1. TaCoGe (F-43m, no. 216): LDA volume 14.6 Å³ per atom
2. LiBaP (P-6m2, no. 187): PET-OMat-S+D3(BJ) (machine-learned potential) volume 24.5 Å³ per atom
3. omega-phase titanium, [1-100] axis strained uniaxially by -1.2%: GGA-PBEsol volume 16.4 Å³ per atom [lab value: unstrained Ti (P63/mmc): volume = 17.66 Å³/atom (diffraction)]
4. CdSiTeO6 (P312): r²SCAN volume 11.4 Å³ per atom
5. BaCa$_{2}$Br$_{6}$ (P-31m, no. 162), [0001] axis strained uniaxially by +1.2%: PET-OMat-S (machine-learned potential) volume 38.3 Å³ per atom
6. KNa$_{2}$BiBr$_{6}$ (R3, no. 146), +1.6% biaxial strain parallel to (0001): HSE06 volume 35.3 Å³ per atom
7. ScPtAs (F-43m, no. 216): MACE-MPA-0 (machine-learned potential) volume 19.3 Å³ per atom
8. zirconium monosulfide (P4/nmm, no. 129), +1% biaxial strain parallel to (001): LDA volume 17.2 Å³ per atom [lab value: unstrained ZrS (P4/nmm): volume = 19.88 Å³/atom (diffraction)]
9. PdAu$_{5}$ (Cmmm, no. 65): r2SCAN+rVV10 volume 16.8 Å³ per atom
10. V$_{2}$TaC$_{2}$ (C2/c, no. 15): GGA-PBEsol volume 10.9 Å³ per atom
11. PbCoCu$_{2}$O$_{4}$ (P4/mmm, no. 123): CHGNet 0.3.0 (machine-learned potential) volume 13.8 Å³ per atom
12. Ta2Ir (I4/mcm): LDA volume 16.9 Å³ per atom
13. Mn$_{7}$Pd (Im-3m, no. 229): LAK volume 16.6 Å³ per atom
14. RbNa$_{2}$TaSe$_{4}$ (I-42m, no. 121), 8 GPa: GGA-PBEsol volume 24.1 Å³ per atom
15. RuIr$_{3}$ (Pmmm, no. 47): r2SCAN+SOC volume 14.0 Å³ per atom
16. Hf3CN (R3m): r²SCAN volume 14.4 Å³ per atom
17. BaAu$_{2}$Ga$_{2}$ (I4/mmm, no. 139): vdW-DF2 volume 27.1 Å³ per atom
18. Ti$_{4}$Ru$_{3}$Al (P4/mmm, no. 123): HISS volume 14.4 Å³ per atom
19. MgSn5 (R32): HSE06 volume 26.0 Å³ per atom
20. TaW$_{2}$Mo (Immm, no. 71), 8 GPa: PET-OMAD-S (machine-learned potential) volume 15.6 Å³ per atom
21. dihafnium sulfide (P6$_{3}$/mmc, no. 194): r²SCAN volume 19.4 Å³ per atom
22. ScAuGe (P6$_{3}$mc, no. 186), [11-20] axis strained uniaxially by +0.5%: r²SCAN volume 18.7 Å³ per atom [lab value: unstrained ScAuGe (P63mc): volume = 18.34 Å³/atom (diffraction)]
23. AcAgOSe (P4/nmm, no. 129): r²SCAN volume 21.4 Å³ per atom
24. LuCu$_{2}$ (Fd-3m, no. 227): SevenNet-l3i5 (machine-learned potential) volume 16.4 Å³ per atom